* InGa2Sb3 (Cm): SevenNet-0 (machine-learned potential) atomic volume 32 A^3/atom
* LaAgO2 (lanthanum silver oxide) (R-3m), (11-20)-oriented surface, d_slab = 7.7 Å: HSE06@PBE calculated Eg 3.9 eV
* TiMoP2 (Imm2), (010) surface, 8.2 Å film: DFT (PBEsol) electronic DOS in a window of about ±0.2 eV centered on the Fermi energy 0.676 states/eV per atom
* Ga5BAs6 (P3m1), neutral Li interstitial, 48-atom cell: PBE+D3(BJ) largest on-site spin moment 0.105 μ_B
* MgCuSn (F-43m), (110) surface, 6.6 Å film: DFT (PBE) work function Φ 4.1 eV
* CdZnS2 (cadmium zinc sulfide) (P-4m2), neutral vacant S site (Va_S), vs. pure elements, 32 atoms/cell: DFT (r2SCAN) formation energy E_f 3.0 eV
* ZnS, (10-10) film, about 10 Å thick: DFT-LDA E_vac − E_VBM 6.2 eV
* MgBeO2 (magnesium beryllium oxide) (Cm): MACE-MPA-0 (machine-learned potential) speed of sound (shear waves, polycrystal) 4.662 km s⁻¹, elastic Debye temperature θD 732.9 K
* intermetallic Ni2CuZn(110) (Fm-3m), d_slab = 8.1 Å: DFT (PBE) surface energy 1.6 J/m²
* intermetallic Be2Ir4GaAl (R-3m), neutral vacant Ir site (Va_Ir) (next to 1 Al, 4 Be and 3 Ga), vs. pure elements, 32 atoms/cell: PET-MAD-S 1.6 (machine-learned potential) formation energy E_f 1.7 eV
* YNbO4 (P2/c), (001) surface, 10.5 Å film: BLYP calculated Eg 3.5 eV; vs experimental value: bulk YNbO4 (monoclinic fergusonite, C2/c): band gap 4.55 eV (powder, UV-vis diffuse reflectance)
* Sn4Te3S (Pm-3m): PET-OMat-S (machine-learned potential) atomic volume 31 A^3/atom